| compound | space group | functional | formation energy [eV per atom] | expt. |
|---|---|---|---|---|
| Zr6O2N | Pnnm | LDA | -1.88 | - |
| Eu2Mo2O7 | Fd-3m | r²SCAN | -2.70 | - |
| MoAg2O4 | Fd-3m | r²SCAN | -1.32 | formation enthalpy = -840.9 kJ/mol |
| BiSrO3 | P2_1/c | r²SCAN+rVV10 | -2.06 | - |
| PbGd4Sb2 | I-42d | r²SCAN+rVV10 | -1.07 | - |
| chalcopyrite AgAlS2 | I-42d | HSE | -0.91 | - |
| PdCuKSe5 | P2_1/m | r²SCAN+rVV10 | -0.49 | - |
| alpha-K2CO3 | - | r²SCAN | -1.90 | K2CO3 (P21/c): formation enthalpy = -1.9882 eV/atom (298 K) |
| TiTe3 | P21/m | rev-vdW-DF2 | -0.51 | - |
| BeMgTe2 | I-42d | r²SCAN | -0.72 | - |
| orthorhombic perovskite ScSmO3 | - | r²SCAN+rVV10 | -3.89 | - |
| C6H6O8N4F4 | P2_1/c | r²SCAN+rVV10 | -0.70 | - |